DFT results

crystal  symmetry  system  method  remark  result  expt.
B1 Be2 Li1 S4  I-4  -  DFT-r2SCAN  -  total magnetic moment per atom 0.00 μB/atom  -
As1 Ca4 Cl5  Cmmm  -  r²SCAN with independent particles and HSE06's gap  -  high-frequency dielectric constant ε∞ in the independent-particle approximation 3.60; Abbe's number 12.0; variation of the optical absorption onset with polarisation 0.22 eV; theoretical maximum solar cell efficiency for a film 500 nm thick 4.4 %; linear absorption coefficient at a wavelength of 589 nm 0.00 per μm  -
NbS2Cl2  C2/m  -  r²SCAN+rVV10  -  conduction-band density of states effective mass 2.94 m₀; minimum directional electron effective mass 1.30 m₀; maximum directional electron effective mass 3.09 m₀; energy separation to the next conduction band at the CBM 0.65 eV; valence-band DOS effective mass 4.06 m₀; minimum eigenvalue of the hole effective-mass tensor 1.00 m₀  -
As4 Pb1 Rh6  P-6m2  -  DFT-r2SCAN  -  computed band gap Eg 0.00 eV  -
LuCu3(BO3)2  R-3  -  DFT-r2SCAN  -  V/N 11.0 Å³ per atom  -
Hf1 Li4 N4 Ti1  P2/m  -  DD-r²SCANH with spin-orbit coupling  -  computed band gap Eg 2.19 eV  -
Pd4AgInSi  P4/mmm  -  DFT-PBEsol  -  electron-phonon resistivity at 300 K 9.1 micro-ohm cm  -
Al1 F6 Li1 Rb2  Fm-3m  -  DFT-PBEsol  -  mass density 4.03 g cm⁻³  -
Bi1 Li2 Pb1  Fm-3m  compare: mixture  LDA against the same mixture  -  energy above the competing phase assemblage in the local-density approximation 26 meV/atom  -
Tl2MgBr2Cl2  I4/mmm  -  DFT-r2SCAN  -  ion-clamped dielectric constant (r²SCAN) 3.97  -
Hf1 Pt1 Si1  Pnma  -  DFT-r2SCAN  -  V/N 16.0 Å³ per atom  volume = 15.91 Å³/atom (diffraction)
H3 I3 Lu1 N1  Pm  -  r²SCAN with spin-orbit coupling  -  Eg (r2SCAN+SOC) 2.40 eV  -
Nb1 S2 Se1  P21/m  -  r²SCAN+rVV10  -  total magnetic moment per atom 0.00 μB/atom  -
K2NiF4-type Sr2ZrO4  -  -  DFT-r2SCAN  -  computed smallest direct gap 3.90 eV  -
Ca2 S3 Th1  P-3m1  wavelength: 633, thickness: 200  DFT-PBEsol  -  minimum ħω_p over polarizations 0.88 eV; ωp,mid/ωp,max (principal values) 1; optical reflectance for 633 nm light 22 %; plasmonic quality factor −ε1/ε2 at 633 nm 0.00; CIE 1976 lightness (L*) 48; redness (a*) 6  -
orthorhombic GeS  -  -  DD-r²SCANH with spin-orbit coupling  -  computed band gap Eg 1.74 eV  band gap = 1.8 eV (orthorhombic)
alpha-PtO2  P-3m1  -  r²SCAN+D4  -  mass density 10.84 g cm⁻³; E_hull (compound itself excluded from the hull) 64 meV/atom  density = 10.2 g/cm³
BaIn2Sb2  R3m  -  r²SCAN+rVV10  -  V/N 35.6 Å³ per atom  -
Nb1 O5 P1  C2/m  -  DFT-r2SCAN  -  computed band gap Eg 3.45 eV  -
C2 N4 Th1  I4/mmm  -  r²SCAN+D4  -  lowest zone-center optical phonon frequency 174 cm^-1; highest Γ-point phonon frequency including LO–TO splitting 2256 cm^-1  -
Ce3 Pt3 Sb4  I-43d  -  DFT-r2SCAN  -  total magnetic moment per atom 0.00 μB/atom  -
In1 N3 Ti4  P-6m2  -  r²SCAN, from the Fermi surface  -  average plasma frequency 1.58 eV  -
Mg2ZnSb2  P3m1  -  r²SCAN+rVV10  -  V/N 24.4 Å³ per atom  -
B3 P1 S2  R3m  -  r²SCAN+rVV10  -  conduction-band effective mass 0.42 m₀  -
Cu1 I1  P3m1  -  r²SCAN+rVV10  -  computed band gap Eg 1.48 eV  Cu1 I1 (zincblende, F-43m): band gap = 3.1 eV
Na5 O12 P3 Si1  R32  -  DFT-PBEsol  -  high-frequency dielectric constant 2.57; lowest zone-center optical phonon frequency 45 cm^-1; highest Γ-point phonon frequency including LO–TO splitting 1166 cm^-1; reciprocal effective permittivity for polarons (1/ε∞ − 1/ε0) 0.294  -
La17 O48 Sc15  P-1  -  DFT-r2SCAN  without LO-TO splitting  top zone-centre optical mode 667 cm^-1  -
ThAs  Fm-3m  -  DFT-PBEsol  -  phonon-limited resistivity along the most conductive direction at 300 K 14.18 micro-ohm cm; ratio of the largest to the smallest principal resistivity 1.00; phonon-limited electrical resistivity at 77 K from the Ziman formula 2.60 micro-ohm cm; phonon-limited temperature coefficient of resistivity α (300 K) 0.35 % per K; τ_Drude(300 K) 12.3 fs; PBEsol plasma energy 5.29 eV  -
Li9 Y1  P4/mmm  -  DFT-r2SCAN  -  E_form 0.04 eV per atom  -
Br4 Nb1 O2 Ta1  P1  -  r²SCAN+D4  -  total magnetic moment per atom 0.00 μB/atom  -
Bi1 Na1 Se2  C2/c  -  DFT-HSE06  -  computed band gap Eg 1.14 eV  -
H1 Si1 Y1  I41/amd  -  DFT-r2SCAN  -  E_form -0.77 eV per atom  -